Computed values

According to RPBE, the (111) surface of L12 Pt3Mn (space group Pm-3m) (9.1 Å film) has a WF of 5.00 eV.
At the PBEsol level, the (101) surface of Ta2Si (space group I4/mcm) (3.9 Å film) shows a WF of 4.20 eV.
According to r2SCAN, a (101̄0)-oriented Ta₂NbC₃ surface (space group P3̄m1) (13.7 Å slab) has a WF of 4.17 eV.
According to r2SCAN+rVV10, the (11-20) surface of MoP (space group P-6m2) (9.6 Å film) has a WF of 4.66 eV.
At the PBEsol level, a neutral antimony vacancy defect (Vac_Sb) (next to 3 Se and 3 Te) in a sheet of Sb₂SeTe₂ (supercell size: 35 atoms) (remark: doubtful) shows a WF of 5.52 eV.
According to PBEsol, a (110)-oriented B2 iron monoaluminide surface (10.2 Å slab) has a WF of 4.46 eV.
At the revPBE level, the (110) surface of B2 RuAl (space group Pm-3m) (6.3 Å film) shows a WF of 4.60 eV.
According to PBE+D3(BJ), the (110) surface of SrB6 (space group Pm-3m) (5.9 Å film) has a WF of 4.79 eV. In experiments on SrB6 (Pm-3m), the work function is 2.67 eV (thermionic emission).
At the PBEsol level, the (100) surface of ZrTiGe2Si2 (space group C2) (8.7 Å film) shows a WF of 4.07 eV.
According to PBEsol, bromine on the tellurium site (Br_Te) in a sheet of hafnium silicon telluride (HfSiTe) (biaxial ε∥ = +0.5%, doping level 1 in 8) (remark: doubtful) has a WF of 4.62 eV.
According to PBEsol, a (001) thin film of tantalum monoboride (TaB) (roughly 8 angstroms thick) has a WF of 3.74 eV.
According to r2SCAN, a (100)-oriented PtNiSi₂ surface (space group Pmn2₁) (5.2 Å slab) has a WF of 4.76 eV.
At the PBEsol level, a (101̄0)-oriented In₂AlP₃ surface (space group P3̄m1) (9.8 Å slab) shows a WF of 4.52 eV.
According to PBEsol, the (110) surface of L10 PdAu (space group P4/mmm) (8.0 Å film) has a WF of 5.43 eV.
According to PBEsol, a (010)-oriented TiMo surface (space group Cmmm) (6.9 Å slab) has a WF of 4.77 eV.
At the PBE+D3(BJ) level, a free-standing 2D crystal of ordered Zr₀.₅Ti₀.₅Te₂ (space group P2/m) (3L) shows a WF of 4.88 eV.
At the r2SCAN level, a (100)-oriented TaVN₂ surface (space group Imm2) (7.1 Å slab) shows a WF of 4.42 eV.
At the PBE level, a (110) slab of rhodium metal (Rh) (4.0 Å slab) shows a WF of 4.38 eV. In the lab, the (110) surface of Rh (Fm-3m) shows a work function of 4.8 eV ((110) face).
At the PBEsol level, a (100)-oriented bct tin surface (space group I4/mmm) (11.9 Å slab) shows a WF of 4.23 eV. When Sn (I41/amd) is measured, the work function is 4.4 eV ((100) face).
According to PBEsol, the (110) surface of HfTiSi4 (space group F222) (6.3 Å film) has a WF of 4.06 eV.
According to r2SCAN, a (112̄0)-oriented WC-type niobium nitride surface (space group P6̄m2) (13.3 Å slab) has a WF of 4.13 eV. In experiments on NbN (phase not stated), the work function is 3.92 eV.
According to r2SCAN, the (100) surface of TaNbTe8 (space group P422) (19.4 Å film) has a WF of 4.88 eV.
At the PBE level, a (100)-oriented ordered Ba₁.₅Sr₀.₅Bi surface (space group Immm) (8.0 Å slab) shows a WF of 2.58 eV.
According to LDA, a (010)-oriented Mg₃Cu₅ surface (space group Amm2) (12.0 Å slab) has a WF of 4.44 eV.